LuAuSn (F-43m): theory against experiment

Mean speed of sound: calculated: DFT (r2SCAN) 2.34 km/s | measured: 2.217 km/s (polycrystal)
Lattice constant a: calculated: DFT (PBEsol) 6.558 Å; DFT (PBE) 6.658 Å; DFT (r2SCAN) 6.61 Å | measured: 6.563 Å (MgAgAs type, X-ray powder diffraction)
Volume: calculated: PET-MAD-S 1.6 (machine-learned potential) 23.75 Å³/atom; SCAN 23.31 Å³/atom; DFT (PBEsol) 23.5 Å³/atom; CHGNet 0.3.0 (machine-learned potential) 24.52 Å³/atom; DFT (PBE) 24.6 Å³/atom; SevenNet-0 (machine-learned potential) 24.6 Å³/atom; WC 23.6 Å³/atom; PW91 24.56 Å³/atom; PBEsol+SOC 23.39 Å³/atom; rSCAN 24.06 Å³/atom; BEEF-vdW 25.18 Å³/atom; DFT (r2SCAN) 24.03 Å³/atom; DFT (LDA) 22.8 Å³/atom; optB88-vdW 24.59 Å³/atom | measured: 23.58 Å³/atom (diffraction)